Calculated properties

Calculations on ScCu2O4 (space group No. 88) with PBEsol (remark: without LO-TO splitting) yield a maximum zone-center phonon frequency (no LO-TO splitting) of 653 1/cm.
With GFN1-xTB (tight binding), we obtain for Ga4AlAs5 (space group No. 82) (under biaxial strain of +1.5% in the (001) plane, other dimensions fixed) (remark: without LO-TO splitting) a maximum zone-center phonon frequency (no LO-TO splitting) of 300 1/cm.
Calculations on Mo4Co4SiGe3 (space group No. 215) with PET-OMat-S (machine-learned potential) (remark: without LO-TO splitting) yield a maximum zone-center phonon frequency (no LO-TO splitting) of 332 1/cm.
With MACE-MPA-0 (machine-learned potential), we obtain for SrSc2TiO6 (space group No. 123) (remark: without LO-TO splitting) a maximum zone-center phonon frequency (no LO-TO splitting) of 789 1/cm.
With SevenNet-0 (machine-learned potential), we obtain for SrFeHgGa2 (space group P4/mmm) (remark: not the ground state; without LO-TO splitting) a maximum zone-center phonon frequency (no LO-TO splitting) of 302 1/cm.
With MACE-MPA-0 (machine-learned potential), we obtain for ZrPtIn (space group No. 189) (remark: without LO-TO splitting) a maximum zone-center phonon frequency (no LO-TO splitting) of 183 1/cm.
With EAM (force field), we obtain for CoNiAl2 (space group No. 123) (remark: without LO-TO splitting) a maximum zone-center phonon frequency (no LO-TO splitting) of 292 1/cm.
Calculations on Zn6Te5O (space group I222) with MACE-MPA-0 (machine-learned potential) (remark: without LO-TO splitting) yield a maximum zone-center phonon frequency (no LO-TO splitting) of 342 1/cm.
Calculations on BeZnHg4S2Se4 (space group No. 8) with PET-OMat-S (machine-learned potential) (remark: without LO-TO splitting) yield a maximum zone-center phonon frequency (no LO-TO splitting) of 485 1/cm.
With PET-OMat-S (machine-learned potential), we obtain for CrMoO3 (space group No. 167) (remark: without LO-TO splitting) a maximum zone-center phonon frequency (no LO-TO splitting) of 528 1/cm.
Calculations on Mn2Pd3Ni3 (space group No. 47) with SevenNet-l3i5 (machine-learned potential) (remark: without LO-TO splitting) yield a maximum zone-center phonon frequency (no LO-TO splitting) of 247 1/cm.
Calculations on MgZrCoIn (space group No. 216) with optB86b-vdW (remark: without LO-TO splitting) yield a maximum zone-center phonon frequency (no LO-TO splitting) of 310 1/cm.
With PET-OMat-S (machine-learned potential), we obtain for YInMn2O7 (space group No. 74) (remark: without LO-TO splitting) a maximum zone-center phonon frequency (no LO-TO splitting) of 673 1/cm.
Calculations on Mg3S2Te (space group No. 186) with PBEsol (remark: without LO-TO splitting) yield a maximum zone-center phonon frequency (no LO-TO splitting) of 393 1/cm.
Calculations on PbTeWO6 (space group No. 143) with PBEsol (remark: without LO-TO splitting) yield a maximum zone-center phonon frequency (no LO-TO splitting) of 841 1/cm.
With PBEsol, we obtain for Fe6Si (space group No. 166) (remark: without LO-TO splitting) a maximum zone-center phonon frequency (no LO-TO splitting) of 350 1/cm.
Calculations on Y3Co4As4 (space group No. 71) with PET-OMat-S (machine-learned potential) (remark: without LO-TO splitting) yield a maximum zone-center phonon frequency (no LO-TO splitting) of 338 1/cm.
Measurements on unstrained MgTe (phase not stated) find a zone-centre TO phonon of 235 cm⁻¹ (300 K, Raman spectroscopy). With PBEsol, we obtain for B3 MgTe (-0.5% isotropic strain within the (110) plane) (remark: without LO-TO splitting) a maximum zone-center phonon frequency (no LO-TO splitting) of 241 1/cm.
With PET-OMat-S (machine-learned potential), we obtain for MnNi6Cd (space group P-6m2) (remark: without LO-TO splitting) a maximum zone-center phonon frequency (no LO-TO splitting) of 275 1/cm.
With SevenNet-l3i5 (machine-learned potential), we obtain for TiMo7 (space group No. 65) (remark: without LO-TO splitting) a maximum zone-center phonon frequency (no LO-TO splitting) of 233 1/cm.
Calculations on cubic Laves phase CaPt2 (with the lattice vectors of CaRh2) with PBEsol (remark: without LO-TO splitting) yield a maximum zone-center phonon frequency (no LO-TO splitting) of 262 1/cm.
With MACE-MPA-0 (machine-learned potential), we obtain for NbZr3SnO10 (space group No. 160) (remark: without LO-TO splitting) a maximum zone-center phonon frequency (no LO-TO splitting) of 613 1/cm.
With PET-OMat-S (machine-learned potential), we obtain for MnCr3Te4 (space group No. 111) (remark: without LO-TO splitting) a maximum zone-center phonon frequency (no LO-TO splitting) of 214 1/cm.
With MACE-MPA-0 (machine-learned potential), we obtain for Ca3Mn2CoRu3As6 (space group F222) (remark: without LO-TO splitting) a maximum zone-center phonon frequency (no LO-TO splitting) of 251 1/cm.
With PET-OMat-S (machine-learned potential), we obtain for CoCuAl (space group No. 216) (remark: without LO-TO splitting) a maximum zone-center phonon frequency (no LO-TO splitting) of 299 1/cm.
With HSE06, we obtain for Ta4Nb2C3 (space group No. 156) (remark: without LO-TO splitting) a maximum zone-center phonon frequency (no LO-TO splitting) of 672 1/cm.
Calculations on Zr3Fe2Cu (space group No. 65) with PET-OMat-S (machine-learned potential) (remark: without LO-TO splitting) yield a maximum zone-center phonon frequency (no LO-TO splitting) of 221 1/cm.
Calculations on TaMnAl2 (space group No. 123) with r²SCAN (remark: doubtful: it relaxed to a cell whose proportions differ from the given one's by over 8%; without LO-TO splitting) yield a maximum zone-center phonon frequency (no LO-TO splitting) of 307 1/cm.
With PET-OMat-S (machine-learned potential), we obtain for Co3C (space group R-3c) (remark: without LO-TO splitting) a maximum zone-center phonon frequency (no LO-TO splitting) of 638 1/cm.
Calculations on ErZrCo2 (space group No. 38) with MACE-MPA-0 (machine-learned potential) (remark: without LO-TO splitting) yield a maximum zone-center phonon frequency (no LO-TO splitting) of 200 1/cm.
As measured, CO2 (alpha-CO2 (cubic), Pa-3) has a highest zone-centre phonon of 2344 cm⁻¹ (film, 65 K, infrared transmission spectroscopy). Calculations on CO2 (space group No. 62) (pressurized to 3 GPa) with HSE06+D3 (remark: without LO-TO splitting) yield a maximum zone-center phonon frequency (no LO-TO splitting) of 2497 1/cm.
Calculations on Pt12In2AlGa (space group No. 139) with SevenNet-l3i5 (machine-learned potential) (remark: without LO-TO splitting) yield a maximum zone-center phonon frequency (no LO-TO splitting) of 203 1/cm.